Co6NiPt (space group P-6m2); DFT-r2SCAN; volume 11.4 Å³ per atom
Mn2Co3Ir (space group P-3m1); DFT-r2SCAN; volume 12.5 Å³ per atom
BaCr2SnS5 (space group C2/m); DFT-r2SCAN; volume 24.2 Å³ per atom
Mn2Al4Si5O18 (space group Cccm); r2SCAN+U; volume 13.8 Å³ per atom; vs experiment: volume = 13.19 Å³/atom (diffraction)
Cs4Mg2CoMn(CN)12 (space group P4/mmm); DFT-r2SCAN; volume 17.6 Å³ per atom
SrIn2SnN4 (space group P3121); DFT-r2SCAN; volume 16.3 Å³ per atom
Zr2Te3F2 (space group P2/m); r2SCAN+rVV10; volume 26.9 Å³ per atom
NbWCo2 (space group P-3); DFT-r2SCAN; volume 14.1 Å³ per atom
NiCoTe3 (space group P-31m); r2SCAN+rVV10; volume 20.5 Å³ per atom
InSi (space group P-3m1); DFT-r2SCAN; volume 23.0 Å³ per atom
C3HBN (space group P-3m1); r2SCAN+rVV10; volume 7.0 Å³ per atom
PdSiS3 (space group Pmma); rev-vdW-DF2; volume 21.3 Å³ per atom
Ta3Fe3Co3ZnAl2 (space group Imm2); DFT-r2SCAN; volume 13.0 Å³ per atom
LaNbV2Se5 (space group P1); r2SCAN+rVV10; volume 21.6 Å³ per atom
K12BiInSn4O18 (space group Cm); r2SCAN+rVV10; volume 17.4 Å³ per atom
ZrAl3-type Pd3Tl (space group I4/mmm); DFT-r2SCAN; volume 16.5 Å³ per atom
BaTaAg (space group P-3m1); DFT-r2SCAN; volume 33.3 Å³ per atom
Cs2AgScF6 (space group Fm-3m); DFT-r2SCAN; volume 18.1 Å³ per atom
NiTeSe5 (space group P1); r2SCAN+rVV10; volume 24.5 Å³ per atom
AuAl5Si4 (space group Cmcm); DFT-r2SCAN; volume 18.9 Å³ per atom
ScCoPdIn (space group P4/nmm); r2SCAN+rVV10; volume 16.2 Å³ per atom
K3TiTe3 (space group Cmce); r2SCAN+rVV10; volume 38.2 Å³ per atom
TaCo6Zn (space group Fm-3m); DFT-r2SCAN; volume 11.8 Å³ per atom
ZnGa2SiS6 (space group P1); r2SCAN+rVV10; volume 20.8 Å³ per atom
CoGe (space group P21/c); DFT-r2SCAN; volume 12.3 Å³ per atom
Ta6Co6Be (space group R-3m); DFT-r2SCAN; volume 13.2 Å³ per atom
Sc3Ga2 (space group I4/mmm); DFT-r2SCAN; volume 19.9 Å³ per atom; vs experiment: Sc3Ga2 (I4/mcm): volume = 20.35 Å³/atom (diffraction)
gallia (space group C2/c); DFT-r2SCAN; volume 10.5 Å³ per atom; vs experiment: Ga2O3 (C2/m): volume = 10.44 Å³/atom (273 K, diffraction)
La2WO5 (space group P4/m); DFT-r2SCAN; volume 15.3 Å³ per atom
NbSiO4 (space group P21); DFT-r2SCAN; volume 13.0 Å³ per atom
Zr3Ta14Mn13 (space group P4/mmm); DFT-r2SCAN; volume 15.2 Å³ per atom
PdTe4 (space group R-3m); r2SCAN+rVV10; volume 26.9 Å³ per atom